- strontium oxyorthosilicate (space group P4/ncc): r2SCAN meta-GGA volume per atom 14.5 Å3/atom; vs lab value: volume 14.32 Å³/atom (diffraction)
- zirconium vanadium rhenium oxide ZrVReO<sub>8</sub> (space group P2<sub>1</sub>): r2SCAN+rVV10 ρ 5.55 g/cm3, ΔE vs. competing phases 78 meV atom⁻¹, cohesive energy of the solid 6.22 eV/atom